DFT results

When tetragonal NiIr₈ (space group I4/mmm) is calculated with r2SCAN, the volume is 14 Å³ per atom.

When triclinic Ta₃WMo₈ (space group P1) is calculated with r2SCAN, the volume is 16 Å³ per atom.

We ran r²SCAN+rVV10 on orthorhombic La₅SnBi₂ (space group Pbam) and found that its volume is 34 Å³ per atom.

When rhombohedral strontium monoselenide (space group R3m) is calculated with r²SCAN+rVV10, the volume is 31 Å³ per atom. Experimentally, SrSe (Fm-3m) has a volume of 30.23 Å³/atom (diffraction).

When tetragonal MgHf₂Rh₂ (space group P4/mbm) is calculated with r2SCAN, the volume is 18 Å³ per atom.

When CsAgLaBr6 (space group C2) is calculated with r²SCAN+rVV10, the volume is 40 Å³ per atom.

When monoclinic Y₅Ga₂ (space group C2/c) is calculated with r2SCAN, the volume is 29 Å³ per atom.

We ran r2SCAN on hexagonal Th₇Pt₃ (space group P6₃mc) and found that its volume is 28 Å³ per atom.

When trigonal Gd₂PCl₂ (space group P3̄m1) is calculated with r²SCAN+rVV10, the volume is 25 Å³ per atom.

When tetragonal AuGa₅Te₈ (space group P4̄2m) is calculated with r²SCAN+rVV10, the volume is 30 Å³ per atom.

When orthorhombic Sm₃InS₆ (space group Pnnm) is calculated with r2SCAN, the volume is 22 Å³ per atom. Experiment gives Sm3InS6 (Pnnm) a volume of 21.95 Å³/atom (diffraction).

We ran r2SCAN on triclinic Ni₂Rh₇Ir₂ (space group P1̄) and found that its volume is 13 Å³ per atom.

We ran r²SCAN+U on monoclinic Rb₃CeF₆ (space group P2₁/c) and found that its volume is 22 Å³ per atom.

We ran r2SCAN on hexagonal Ti₃V₂Ge₃ (space group P6₃/mcm) and found that its volume is 15 Å³ per atom.

We ran r2SCAN on tetragonal Sc₄ZrNi (space group P4/mmm) and found that its volume is 22 Å³ per atom.

We ran r2SCAN on rhombohedral Cs₂PdPt₃O₆ (space group R3̄m) and found that its volume is 18 Å³ per atom.

When monoclinic RbNp₂F₈ (space group C2/m) is calculated with r2SCAN, the volume is 16 Å³ per atom.

We ran r2SCAN on Ta3MoZn8 (space group P3m1) and found that its volume is 14 Å³ per atom.

We ran r2SCAN on orthorhombic Sr₂NiCuAl₄ (space group Amm2) and found that its volume is 21 Å³ per atom.

When tetragonal Ca₂PtZn₄Ga₃ (space group P4̄m2) is calculated with r2SCAN, the volume is 19 Å³ per atom.

When Sc3Rh2Pd (space group P4/mmm) is calculated with r2SCAN, the volume is 17 Å³ per atom.

We ran r²SCAN+rVV10 on triclinic C₇H₅CuN₅O₃ (space group P1̄) and found that its volume is 10 Å³ per atom. When it is measured, the volume is 11.12 Å³/atom (293 K, diffraction).

When tetragonal Ru₂CrSi (space group P4/mmm) is calculated with r2SCAN, the volume is 13 Å³ per atom.

When Ba5GeO4Br6 (space group C2/c) is calculated with r²SCAN+rVV10, the volume is 27 Å³ per atom.